When Ga2CdSe4 (I-4) is measured, the volume is 25.28 Å³/atom (diffraction). With WC, we obtain for Ga2CdSe4 [P-42m] an average volume per atom of 25.4 A^3/atom.
With PET-MAD-S 1.6 (machine-learned potential), we obtain for the (100) surface plane of Ga2Ta3 [P4/mbm] (d_slab = 3.4 Å) a specific surface energy of 2.70 J/m².